Simulation summary

Within DFT-LDA, Zr₂SrBaO₆ in Pmm2 is found to have a D_calc of 5.917 g/cc, an average nearest-neighbor distance of 2.192 Å, an a of 4.125 Å, a unit-cell parameter b of 5.841 Å, a cell length c of 5.863 Å and a mean distance d_avg of the 4 nearest atoms from the Sr site of 2.745 Å. Within GGA-PBEsol, NiCoPt2 in Cmmm (-1% biaxial strain in the (010) plane) is found to have an a of 5.291 Å, a unit-cell parameter b of 7.309 Å, a cell length c of 2.644 Å, a D_calc of 16.49 g/cc, an average nearest-neighbor distance of 2.615 Å and a shortest bond length from Ni to its first coordination sphere of 2.615 Å. CdSiAs2 in I-42d (on the lattice of ZnSiAs2) was studied in DFT-LDA, where its hole effective mass (harmonic mean over directions) equals 0.167 m0. NiPtIr₂ in Pmmm was studied in PET-OMat-S (machine-learned potential), where its G_Hill equals 123.6 GPa, its aggregate Young's modulus Y (VRH) equals 322.8 GPa, its isotropic Poisson ratio (VRH) equals 0.306, its longitudinal wave velocity of the polycrystalline aggregate equals 4.825 km s⁻¹, its transverse elastic wave velocity in the polycrystal equals 2.550 km s⁻¹ and its θD from the mean sound velocity equals 352.6 K. WGe₃O₈ in C2 (on the lattice of WSi3O8) was studied in HSEsol, where its calculated band gap equals 2.09 eV. Within GGA-PBE, LaTiAl2O6 in P-3m1 is found to have a calculated band gap of 0.00 eV. CrMoW₂C₄ in Pmm2 was studied in GGA-PBE, where its D(E) averaged from about 0.2 eV below to about 0.2 eV above EF equals 0.216 states/eV per atom. Ru2Co2NiSi10 in Cm was studied in MACE-MPA-0 (machine-learned potential), where its G_Hill equals 48.28 GPa and its aggregate Young's modulus Y (VRH) equals 132.1 GPa. Within GGA-PBEsol, Ti₂ZrHf₂N₅ in I4/mmm (+1.5% biaxial strain in the (001) plane) is found to have a strain perpendicular to the (001) plane of -0.622 %. SrTiO3 in P4mm was studied in GGA-PBEsol (remark: without LO-TO splitting), where its top zone-centre optical mode equals 543 cm^-1. Experimentally, SrTiO3 (cubic perovskite, Pm-3m) has a highest zone-centre phonon of 546 cm⁻¹ (earlier experimental reports). Ni₄Pt in R3̄m (+2% biaxial strain in the (0001) plane) was studied in GGA-PBE, where its magnetic moment per atom equals 0.60 μB per atom. NbMo₂TiSi₄ in Pmm2 was studied in WC, where its calculated band gap equals 0.00 eV. AgBiO2 in C2/m (+1.2% uniaxial strain along [001]) was studied in PET-OMat-S (machine-learned potential), where its elastic strain energy equals 0.454 meV per atom and its uniaxial stress σ (positive in tension) equals 0.570 GPa. Within PET-OMat-S (machine-learned potential), NiVRbO₆ in Imma (remark: without LO-TO splitting) is found to have a top zone-centre optical mode of 727 cm^-1. BiLi₂AsF₁₂ in P1̄ was studied in PW91 (remark: doubtful: it includes the strain energy of another functional's geometry), where its E_f equals -2.25 eV per atom. Within PET-OMAD-S (machine-learned potential), B20 FeSi is found to have a G_Hill of 128.1 GPa, an aggregate Young's modulus Y (VRH) of 320.1 GPa, an elastic modulus C11 of 367.7 GPa, an elastic modulus C12 of 136.1 GPa, an elastic modulus C44 of 136.9 GPa and an isotropic Poisson ratio (VRH) of 0.250. In experiments on it, the shear modulus is 116.5 GPa (ultrasonic interferometry with synchrotron X-rays), the Young's modulus is 310 GPa, the C11 is 316.7 GPa (single crystal, 300 K), the C12 is 112.9 GPa (single crystal, 292.8 K, ultrasonic pulse-echo) and the C44 is 125.2 GPa (single crystal, 300 K). Within WC, ScH₂F in P4/mmm is found to have a calculated lowest direct band-gap energy E_dir of 2.062 eV. Within PET-OMAD-S+D3(BJ) (machine-learned potential), InSc₃YN₅ in Cm (remark: without LO-TO splitting) is found to have a top zone-centre optical mode of 617 cm^-1. Within r2SCAN meta-GGA, TiSi₃O₈ in C2/m (on the lattice of GeSi3O8) (remark: without LO-TO splitting) is found to have a top zone-centre optical mode of 952 cm^-1. Within HSE03, a two-dimensional crystal of NiCoBr₄ is found to have a calculated band gap of 2.72 eV. Within PBE+U, TlCr₂Mo₄O₁₇ in P3̄m1 is found to have an a of 5.498 Å and a cell length c of 14.37 Å. CuBa₂HgO₄ in P4/mmm (+1% uniaxial strain along [100]) was studied in GGA-PBEsol, where its D(E) averaged from about 0.2 eV below to about 0.2 eV above EF equals 0.089 states/eV per atom and its elastic strain energy equals 0.563 meV per atom. Within GGA-PBE, wurtzite CuI (remark: without LO-TO splitting) is found to have a top zone-centre optical mode of 136 cm^-1. Experimentally, CuI (F-43m) has a highest zone-centre phonon of 126 cm⁻¹ (300 K, inelastic neutron scattering). Pb2HfZrO6 in I4mm was studied in GGA-PBE, where its average electron effective mass equals 0.32 m0.